Calculations on monoclinic HfO₂ with revPBE+D3 yield an a-axis length of 5.122 angstrom, a length of lattice vector b of 5.215 angstrom, a lattice parameter c of 5.295 angstrom and a unit cell parameter beta of 99.36 deg. When HfO2 (P21/c) is measured, a = 5.117, b = 5.175, c = 5.291 Å (on the paper's own axes).

Calculations on face-centered cubic Rh with r2SCAN+rVV10 yield a V/N of 13.6 Å^3/atom. In experiments on it, the volume is 13.75 Å³/atom (diffraction).

With BLYP, we obtain for hexagonal CdSe a highest Γ phonon frequency (with NAC) of 178 1/cm. Experiment gives it a zone-centre LO phonon of 207.25 cm⁻¹ (single crystal, A1 or E1 not distinguished, Raman scattering).

With mTASK, we obtain for cubic F₂Sr (single point on the r2SCAN geometry) a computed Eg (direct) of 11.76 eV.

Calculations on CsErTe₃Zn in Cmcm (r2SCAN+rVV10 optimized structure) with CAM-B3LYP (remark: 4f levels left out) yield a computed E_gap of 4.62 eV. Experimentally, it has a band gap of 2.12 eV (approximate value).

With BEEF-vdW, we obtain for InNaTe₂ in I4/mcm an E_f of -0.58 eV per atom.

Calculations on chalcopyrite AlCuS₂ with r2SCANh yield a computed Eg (direct) of 3.01 eV. Measurements on it find a band gap of 3.5 eV (chalcopyrite, 298 K).

Calculations on defect chalcopyrite In₂Te₄Zn with optB88-vdW yield an a-axis length of 6.217 angstrom and a lattice parameter c of 12.466 angstrom. Experiment gives In2Te4Zn (I-4) a = 6.11, c = 12.2 Å (defect chalcopyrite, 298 K).

With r2SCAN+rVV10, we obtain for α-SeSn a high-frequency dielectric constant ε∞ of 15.1. As measured, it has an electronic permittivity of 18 (single crystal, along b, 295 K, far-infrared reflectance).

Calculations on CsO₆ScSe₂ in Pnma (single point on the r2SCAN geometry) with DD-r2SCANH with spin-orbit coupling yield a computed Eg (direct) of 7.49 eV. In the lab, it shows an optical gap of 5.2 eV (298 K, UV-vis diffuse reflectance).

Calculations on As₂Fe₂Sr in I4/mmm with HSEsol yield a V/N of 19.9 Å^3/atom. Measurements on As2Fe2Sr (I4/mmm) find a volume of 19.04 Å³/atom (diffraction).

With vdW-DF-cx, we obtain for CsO₈Te₃Y in R3̄ a computed E_gap of 3.32 eV.

Calculations on chalcopyrite AgGaSe₂ in I4̄2d with DFT (LDA) yield an E_f of -0.39 eV per atom. When it is measured, the formation enthalpy is -239.4 kJ/mol (298 K, EMF).

With MS2, Reuss's bound, as under hydrostatic pressure, we obtain for szomolnokite (FeSO₄·H₂O) a bulk modulus B0 of 44 GPa. As measured, FeSO4·H2O (C2/c) has a bulk modulus of 45 GPa (high-pressure diffraction).

Calculations on pseudo-hollandite Cr₅Se₈Tl with revPBE yield an a-axis length of 19.298 angstrom, a length of lattice vector b of 3.715 angstrom, a lattice parameter c of 9.148 angstrom and a unit cell parameter beta of 106.05 deg. In experiments on Cr5Se8Tl (C2/m), a = 18.699, b = 3.594, c = 8.942 Å (diffraction, on the paper's own axes).

With r2SCAN+D4, we obtain for orthorhombic CaO₃Zr a V/N of 12.8 Å^3/atom. Experimentally, it has a volume of 12.87 Å³/atom (diffraction).

With vdW-DF3-opt2, we obtain for Nb in Im-3m an isotropic shear modulus of 24.9 GPa, a Young's modulus (isotropic average) of 71.4 GPa, a Poisson's ratio of a randomly oriented polycrystal of 0.434, an elastic constant C11 of 254 GPa, an elastic constant C12 of 142 GPa and an elastic constant C13 of 142 GPa. As measured, it has a shear modulus of 37.5 GPa (bcc), a Young's modulus of 104 GPa (bcc, polycrystal, 298 K, commercial purity), a Poisson's ratio of 0.397 (293 K, isotropic aggregate), a C11 of 247 GPa (single crystal, 300 K) and a C12 of 134 GPa (single crystal, 300 K).

With r2SCAN+U, we obtain for olivine-type LiNiO₄P a local spin moment on Ni of 1.73 Bohr magnetons. Measurements on it find an ordered moment of 2.2 μB (olivine, for Ni).

With MACE-MPA-0 (a learned potential that was trained on PBE), at its own relaxed structure and not DFT's, we obtain for Ni3Sn-type Al₃La in P6₃/mmc a V/N of 22.1 Å^3/atom.

With vdW-DF3-opt2, we obtain for magnesite (MgCO3) in R-3c an elastic constant C33 of 152 GPa, an elastic constant C44 of 56.9 GPa and an elastic constant C66 of 92.3 GPa. Experiment gives MgCO3 (R-3c) a C33 of 156 GPa (magnesite, 298 K), a C44 of 58.4 GPa (Brillouin scattering) and a C66 of 93 GPa (Brillouin scattering).

Calculations on GeIr in Pnma with RPBE yield a V/N of 16.3 Å^3/atom. As measured, GeIr (Pnma) has a volume of 15.37 Å³/atom (diffraction).

Calculations on BiClO₂Pb in Cmcm with vdW-DF2 yield an a-axis length of 5.829 angstrom, a length of lattice vector b of 13.020 angstrom and a lattice parameter c of 5.771 angstrom. Experimentally, it has a = 5.627, b = 12.425, c = 5.575 Å (diffraction, on the paper's own axes).

Calculations on AlClO in Pmmn with vdW-DF3-opt2 yield a computed Eg (direct) of 5.90 eV.

With r2SCAN+rVV10, we obtain for Ba3Er2P4S16 in Pbcn an a-axis length of 19.067 angstrom, a length of lattice vector b of 10.221 angstrom and a lattice parameter c of 12.559 angstrom. Experimentally, Ba3Er2P4S16 (Pbcn) has a = 19.078, b = 10.241, c = 12.568 Å (293 K, diffraction, on the paper's own axes).

With BLYP, we obtain for rock-salt BaO in Fm3̄m a high-frequency dielectric constant ε∞ of 4.00. Experiment gives it an electronic permittivity of 3.9 (from n squared).

With vdW-DF2, we obtain for half-Heusler NiSnZr a bulk modulus B0 of 102 GPa.

With PBE0, we obtain for delafossite AgInO₂ in R3̄m (single point on the r2SCAN geometry) a computed Eg (direct) of 3.24 eV. Measurements on AgInO2 (R-3m) find a smallest direct gap of 3.0 eV (3-layer polytype, powder, diffuse reflectance).

Calculations on Ge₃Ru₂ in P4̄c2 with optB86b-vdW yield an a-axis length of 5.749 angstrom and a lattice parameter c of 9.303 angstrom. Experiment gives Ge3Ru2 (P-4c2) a = 5.67, c = 9.184 Å (diffraction).

With BEEF-vdW, we obtain for inverse Heusler CoFe₂Si in F4̄3m a net magnetization of 1.26 μB/atom. As measured, it has a saturation moment per atom of 1.248 μB (inverse Heusler Xa (Hg2CuTi type)).

Calculations on Fe₁₂O₁₉Sr in P6₃/mmc with r2SCAN+U (remark: without LO-TO splitting) yield a highest optical phonon frequency at Γ of 730 1/cm. When Fe12O19Sr (hexagonal M-type hexaferrite, P63/mmc) is measured, the highest zone-centre phonon is 734 cm⁻¹ (film, 300 K, Raman).

With optB86b-vdW, we obtain for cubic Cu₃N an a-axis length of 3.803 angstrom. In experiments on Cu3N (Pm-3m), a = 3.817 Å (anti-ReO3).

Calculations on SrB6 in Pm-3m with DFT-PBE yield an a-axis length of 4.196 angstrom. Measurements on it find a = 4.195 Å (CaB6 type).